At the PBEsol level, Zn$_3$CuNb$_2$ (#194) shows a DOS within ~0.4 eV of E$_F$ of 0.837 states/eV per atom, a Voigt–Reuss–Hill shear modulus of 84.82 GPa, a Hill-averaged Young's modulus of 217.2 GPa, a C$_{11}$ of 274.7 GPa, a C$_{12}$ of 89.69 GPa and a C$_{13}$ of 120.4 GPa. At the LDA level, MoReSn2S8 (P-6m2) shows a DOS within ~0.4 eV of E$_F$ of 0.249 states/eV per atom. At the AM05 level, BiInAg$_2$Sn (#156) shows a DOS within ~0.4 eV of E$_F$ of 0.387 states/eV per atom. According to r2SCAN+SOC, antimony substituting for titanium (SbTi) in Ti$_2$CaO$_4$ (#63) (substitution level 1/12) has a DOS within ~0.4 eV of E$_F$ of 0.383 states/eV per atom. According to HSE06, Zn substituting for Al in CaGa3Al (I4mm) (1 in 9) (remark: doubtful) has a DOS within ~0.4 eV of E$_F$ of 0.213 states/eV per atom. According to optB88-vdW, Hf3C2Sb (P63/mmc) has a DOS within ~0.4 eV of E$_F$ of 0.341 states/eV per atom. At the rVV10 level, VMoO$_5$ (vanadyl molybdate) (#85) shows a DOS within ~0.4 eV of E$_F$ of 0.123 states/eV per atom, a spin polarization near E$_F$ of 44.84 % and a maximum local spin moment of 0.643 μ_B. As measured, it has an ordered moment of 0.41 μB (for V, 2 K, neutron powder diffraction). According to TM, gallium substituting for germanium (GaGe) (next to 4 Ni, 1 Pd and 4 Pt) in Ni$_2$PtPdGe$_2$ (#99) (substitution level 1/8) has a DOS within ~0.4 eV of E$_F$ of 0.222 states/eV per atom. According to r2SCAN, a neutral Rh-on-Mg antisite in MgRh2PtB (P4/mmm) (30-atom cell) has a DOS within ~0.4 eV of E$_F$ of 0.703 states/eV per atom. According to r2SCAN+rVV10, a neutral zirconium vacancy (VZr) (site 1 of 2) in CrTi$_2$Zr$_2$N$_5$ (#160) (calculated in a cell of 40 atoms) has a DOS within ~0.4 eV of E$_F$ of 0.304 states/eV per atom, a spin polarization near E$_F$ of -8.08 %, a net spin magnetisation per cell of 9.172 μ_B and a maximum local spin moment of 2.418 μ_B. According to PBEsol, Mg4AuCu (I422) has a DOS within ~0.4 eV of E$_F$ of 0.363 states/eV per atom. According to r2SCAN, Pd$_9$Fe$_2$Mg (#123) has a DOS within ~0.4 eV of E$_F$ of 0.689 states/eV per atom, a spin polarization near E$_F$ of -27.36 % and a maximum local spin moment of 3.447 μ_B. At the HSE06 level, Pt substituting for Au in TiAu2Cu (P4/mmm) (1 in 16) (remark: doubtful: the cells may differ in a second way, such as a distortion that only some of them made, so their differences needn't come from the stated change) shows a DOS within ~0.4 eV of E$_F$ of 0.376 states/eV per atom, a spin polarization near E$_F$ of 12.62 %, a net spin magnetisation per cell of 8.055 μ_B and a maximum local spin moment of 0.851 μ_B. According to r2SCAN, a neutral oxygen interstitial (O$_\text{i}$) in Pd$_2$LaO$_4$ (#88) (calculated in a cell of 28 atoms) has a DOS within ~0.4 eV of E$_F$ of 0.510 states/eV per atom. At the HSE06 level, rhodium substituting for niobium (RhNb) in NbO (niobium monoxide) (#221) (doped with 16.7% rhodium) shows a DOS within ~0.4 eV of E$_F$ of 0.158 states/eV per atom. According to SCAN+rVV10, V$_2$Cl$_3$Br$_3$ (#189) has a DOS within ~0.4 eV of E$_F$ of 0.489 states/eV per atom, a spin polarization near E$_F$ of 99.94 % and a maximum local spin moment of 1.934 μ_B.